Calculated properties

In3La [#221]
functional: DFT-PBE
density of states N(E) averaged over approximately EF ± 0.2 eV: 0.544 states/eV per atom
Hill shear modulus: 28.47 GPa
Hill-averaged Young's modulus: 71.74 GPa
polycrystalline Poisson's ratio ν (Hill average): 0.260
vL (polycrystal): 3.472 km/s
polycrystalline shear wave velocity: 1.978 km/s

ferroelectric orthorhombic zirconium dioxide, -1% biaxial strain in the (100) plane
functional: rigid-ion Morse (force field)
E_strained − E_unstrained: 3.788 meV atom⁻¹
average in-plane stress (σxx + σyy)/2 (tensile > 0): -5.361 GPa

Ti3Mo3C4Si2 [P3m1], +0.8% biaxial strain in the (0001) plane
functional: TPSS
computed E_gap: 0.00 eV

SrMn2O4 [C2/c], +1% uniaxial strain along [100]
functional: DFT-PBE
average volume per atom: 12.7 Å³ per atom

Pt2SbAs [P-6m2], +1% biaxial strain in the (0001) plane
functional: SevenNet-0 (machine-learned potential)
E_strained − E_unstrained: 2.161 meV atom⁻¹
average in-plane stress (σxx + σyy)/2 (tensile > 0): 1.751 GPa

berthierite (FeSb2S4)
functional: DFT-PBEsol
average volume per atom: 18.9 Å³ per atom
experiment: volume 21.77 Å³/atom (diffraction)

Zr3TiO6Se2 [#6]
functional: DFT-PBE
remark: doubtful
directionally averaged hole effective mass (harmonic mean): 0.607 m_e

cadmium antimonide (CdSb) [#216]
functional: DFT-r2SCAN
remark: doubtful: it includes the strain energy of another functional's geometry
formation energy from the elements: 0.16 eV atom⁻¹
experiment: CdSb (Pbca): formation enthalpy -14 kJ/mol (298 K, thermochemical tables)

In2AlP2Sb [#44], on the lattice of In2AlAs2Sb
functional: DFT-PBEsol
mean NN distance: 2.591 Å
⟨dNN⟩ (P site, 4-fold coordination): 2.593 Å

HfMoSe4 [#187], at 6 GPa
functional: rev-vdW-DF2
N(EF): 0.243 states/eV per atom

rock-salt indium monotelluride, -0.5% biaxial strain in the (001) plane
functional: revPBE
density of states N(E) averaged over approximately EF ± 0.2 eV: 0.427 states/eV per atom

LiFeN [P63mc], +1.5% uniaxial strain along [0001], other dimensions held
functional: DFT-HSE06
computed minimum direct band gap: 1.507 eV